orthorhombic ordered Zr$_{0.5}$Ti$_{4.5}$Ge$_{3}$ (Amm2) by PET-OMat-S (machine-learned potential) → cell volume per atom 16.6 Å³/atom
hexagonal close-packed Tc, uniaxially strained by +2.4% along [1-100] by vdW-DF-cx → cell volume per atom 14.2 Å³/atom; vs measured: unstrained Tc (P63/mmc): volume 14.30 Å³/atom (diffraction)
Sb$_{2}$SeTe$_{2}$, freestanding sheet by DFT (PBE) → ionisation energy 5.02 eV
alpha-Ga$_{2}$O$_{3}$, uniaxially strained by +1.5% along [1-100] by GFN1-xTB (tight binding) → cell volume per atom 10.5 Å³/atom; vs measured: unstrained Ga2O3 (C2/m): volume 10.44 Å³/atom (273 K, diffraction)
tetragonal BaSnTi$_{2}$O$_{6}$ (P4/mmm) by PBE+U → cell volume per atom 13.0 Å³/atom
orthorhombic Mg$_{3}$FeF$_{8}$ (Cmmm), [010], [100] shear strain component = +5.4% by DFT (LDA) → highest spin moment of any atom 3.508 μB
monoclinic MnNiB₂P₂ (Pm) by DFT (PBEsol) → density 5.160 g cm⁻³, mean distance to the closest neighbouring atom 2.007 angstrom, lattice parameter along the a axis 4.489 angstrom, cell length b 3.007 angstrom, c-axis lattice parameter 4.971 angstrom, angle between the a and c axes of the conventional cell 109.0 deg
orthorhombic Lu$_{2}$Cr$_{4}$Si$_{3}$P$_{2}$ (Ibam) by DFT (PBE) → highest spin moment of any atom 0.750 μB
monoclinic Ru$_{2}$Ni$_{2}$CuAl$_{5}$ (P2/m), uniaxially strained by +1.2% along [001] by DFT (PBEsol) → first-shell Al bond distance (max.) 3.139 angstrom
Sr2TiIrO6 (I4/m) by DFT (PBEsol) → cell volume per atom 12.0 Å³/atom
tetragonal AgReS$_{4}$ (I4$_{1}$/amd) by DFT (PBEsol) (remark: doubtful: it includes the strain energy of another functional's geometry) → enthalpy of formation 0.02 eV per atom
m-HfO$_{2}$, uniaxially strained by -2% along [001] by DFT (PBEsol) → conduction-band effective mass 1.26 m_0
orthorhombic ordered Hf$_{0.25}$Ti$_{0.75}$Si$_{2}$ (C222), -3.6% equibiaxial strain in (001) by DFT (PBE) → lattice parameter along the a axis 4.696 angstrom, cell length b 8.352 angstrom, c-axis lattice parameter 8.454 angstrom, density 5.476 g cm⁻³, mean distance to the closest neighbouring atom 2.485 angstrom, minimum first-shell coordination distance d$_{min}$ of Si 2.475 angstrom
monoclinic ordered NiSi$_{0.25}$Ge$_{0.75}$ (Pm), +1% equibiaxial strain in (001) by DFT (r2SCAN) → cell volume per atom 13.1 Å³/atom
orthorhombic TiTaRe$_{2}$ (Pmmm) by PET-OMAD-S (machine-learned potential) → min. optical phonon freq. at Γ (imag. as negative) 104.8 cm⁻¹
hexagonal MoSSe (P-6m2), uniaxially strained by -0.8% along [1-100] by PBE+D3(BJ) → mean lateral strain ε$_{lat}$ 0.147 %